Computed values

Within DFT (r2SCAN), the (041) facet of FeLuB4 [#55] is found to have a WF of 4.1 eV.
Within DFT (r2SCAN), the (011) facet of U3O10H2 [#2] is found to have an IP of 7.4 eV.
V4Ag3O12 [#5] was studied in r2SCAN+U, where its density ρ equals 4.34 g/cm3, its decomposition energy ΔE_d (compound minus competing phases) equals 27 meV per atom and its electronic density of states at the Fermi level N(E_F) equals 0.30 per eV per atom.
Within a photovoltaic cell's simulation (drift-diffusion, with HSE06's gap and AMSET on r2SCAN's bands), ZrSrSe3 [#62] is found to have a solar-to-electric conversion efficiency of 0.123 %, a FF (solar illumination) of 27 %, a short-circuit responsivity under the solar spectrum of 268 mA/W and a PV cell open circuit voltage under solar irradiation of 0.02 V.
Within DFT (r2SCAN), AlRh4Fe3 [#123] is found to have a magnetization M of 1.6 μ_B/atom.
Within r2SCAN+rVV10, HP-Bi2O3 [#159] is found to have a magnetization M of 0.0 μ_B/atom.
Within r2SCAN+rVV10, Al2CaAs2 [#166] is found to have an atomic volume of 23 Å^3/atom.
Within DFT (r2SCAN), YZr4O9 [P1] is found to have a calculated energy gap of 0.4 eV.
In the lab, Au3K3Sb2 (R-3m) shows a volume of 29.83 Å³/atom (diffraction). Au3K3Sb2 [#166] was studied in DFT-PBEsol, where its atomic volume equals 29 Å^3/atom.
Within DFT (r2SCAN), PdTc3 [#194] is found to have a density ρ of 11.63 g/cm3, a decomposition energy ΔE_d (compound minus competing phases) of -48 meV per atom, a cohesive energy E_c of 5.80 eV/atom and an electronic density of states at the Fermi level N(E_F) of 0.39 per eV per atom.
When MoCaSr2O6 (P21/c) is measured, the volume is 13.79 Å³/atom (diffraction). monoclinic double perovskite MoCaSr2O6 was studied in DFT (r2SCAN), where its atomic volume equals 14 Å^3/atom.
Within DFT (r2SCAN), the (10-10) surface of CaNi3 [R-3m] is found to have a surface energy per unit area of 1.5 J/m2.
CaSb4Te7 [#164] was studied in hybrid DFT (HSE06), where its calculated minimum direct band gap equals 0.76 eV.
Within derived from G0W0@HSE06, Be2MgSe3 [#43] (start: HSE06) is found to have a G₀W₀ quasiparticle gap opening relative to HSE06 of 0.98 eV.
The (100) facet of L10 PtCr was studied in DFT (r2SCAN), where its WF equals 4.4 eV.
Within DFT (r2SCAN), CrRb2Se3 [#15] is found to have an E_AFM − E_FM at the same geometry of 1.8 meV per magnetic atom, a Δ(E_AFM − E_FM) per +1% volumetric strain of -0.03 meV per magnetic atom, a FM/AFM ratio of local magnetic moment magnitudes of 1.00 and a volume expansion with ferromagnetically aligned spins relative to antiferromagnetically aligned spins of -0.01 %.